CsNbBr6 [R-3m], on the lattice of CsNbCl6 | SCAN+rVV10 | calculated smallest direct gap: 1.305 eV
ordered Ge0.5Si0.5C [P-6m2, No. 187] | PBEsol+D3 | calculated smallest direct gap: 1.741 eV
ordered Ge0.5Si0.5O2 [Cmmm, No. 65], +3% shear deformation between [001] and [100] | HSE | calculated smallest direct gap: 5.252 eV
CdPb4STe4 [R-3m, No. 166], 2 GPa | HSE | calculated smallest direct gap: 1.012 eV
delafossite CuGaO2 [R-3m, No. 166], under biaxial strain of -0.5% in the (10-10) plane | HSE | calculated smallest direct gap: 3.853 eV | energy relative to the unstrained cell: 0.707 meV/atom | mean in-plane stress, positive in tension: -2.079 GPa [experimental value: unstrained CuGaO2 (Pna21): band gap 1.47 eV (powder, diffuse reflectance absorption edge)]
Ca3SnS4 [P4/mmm], at 6 GPa | B1WC | calculated smallest direct gap: 0.655 eV
FNO [P2_12_12_1, No. 19], 1.5 GPa | GW (G₀W₀@LDA) (remark: doubtful: the cells may differ in a second way, such as a distortion that only some of them made, so their differences needn't come from the stated change) | calculated smallest direct gap: 5.025 eV
BeZnSe2 [R3m], +1% uniaxial strain along [0001] | LC-ωPBE | calculated smallest direct gap: 8.096 eV
BiSb3S4Te2 [Cm] | HISS | calculated smallest direct gap: 1.062 eV
Mg3CdO4 [P-43m] | HSE | calculated smallest direct gap: 3.510 eV
FLuSe [P6_3/mmc, No. 194] | HSE | calculated smallest direct gap: 2.921 eV
S [P3_221, No. 154], +3.6% shear deformation between [1-100] and [11-20] | LDA | calculated smallest direct gap: 2.302 eV
Cd3ZnS3Te [P3m1], +3% biaxial strain in the (0001) plane | HSE | calculated smallest direct gap: 0.798 eV
chalcopyrite AgSe2Tl | HISS | calculated smallest direct gap: 0.485 eV | hole mass (harmonic mean over directions): 0.147 m_e
ordered Zn0.25Hg0.75Te0.25Se0.75 [Cm, No. 8] | r²SCANh | calculated smallest direct gap: 0.357 eV
Ag2FrRbTe2 [P-3m1, No. 164] | MVS | calculated smallest direct gap: 1.595 eV